According to mBJ, SnHfO<sub>4</sub> in No. 31 has a calculated lowest direct band-gap energy E<sub>dir</sub> of 3.810 eV.
According to GGA-PBE, GeSi<sub>2</sub>O<sub>6</sub> in No. 5 (-2.25% biaxial strain in the (100) plane) has a calculated lowest direct band-gap energy E<sub>dir</sub> of 4.583 eV.
At the r²SCAN level, KY2AgO4 in C2/m shows a calculated lowest direct band-gap energy E<sub>dir</sub> of 3.048 eV.
According to GW (G0W0 from PBE), AlN in No. 216 has a calculated lowest direct band-gap energy E<sub>dir</sub> of 5.567 eV. Experiment gives AlN (F-43m) a smallest direct gap of 5.93 eV (film, spectroscopic ellipsometry).